Calculated properties

formula	symmetry	measured	theory	remark	calculated bandgap energy [eV]
Nd2Ir2O7	Fd-3m	band gap = 0.04 eV (pyrochlore, 5 K, optical conductivity)	r2SCANh	4f levels left out	0.51